Formula  Space group  System  Theory  Remark  Result  measured
wurtzite aluminium arsenide  P6₃mc  -  PBE  without LO-TO splitting  top optical phonon 349 cm⁻¹  AlAs (zinc blende, F-43m): highest zone-centre phonon 363 cm⁻¹ (Raman)
LaTaO4  P-4m2  -  LDA  -  volume 12.0 Å³ per atom  LaTaO4 (Cmc21): volume 13.72 Å³/atom (diffraction)
TlAlAs₂  P4/mmm  pressure: 1.5 GPa  revPBE  without LO-TO splitting  top optical phonon 215 cm⁻¹  -
TlSbSTe  Pmm2  -  rVV10  -  energy of formation -0.15 eV per atom  -
Ag₃Sb  P6̄m2  -  PBE  -  density of states within about 0.2 eV of the Fermi level 0.340 states/eV per atom  -
β-LiAl  Fd-3m  -  r2SCAN  -  lowest optical phonon at the zone centre (negative if imaginary) 274.3 cm⁻¹  -
GeTiO4  Cmmm  on the lattice of GeSiO4  PBE  -  calculated band gap 1.50 eV  -
Hg2TeS  P-4m2  -  PBE  -  volume 31.8 Å³ per atom  -